C2N2S (Pbca): calculated and measured properties

Volume: calculated: r2SCAN+D3(BJ) 16.94 Å³/atom; HSE06+D3 21.12 Å³/atom; r2SCAN+D3(BJ)-ATM 17.1 Å³/atom; rVV10 16.88 Å³/atom; PET-OMat-S+D3(BJ) (machine-learned potential) 17.06 Å³/atom | lab: 18.88 Å³/atom (diffraction)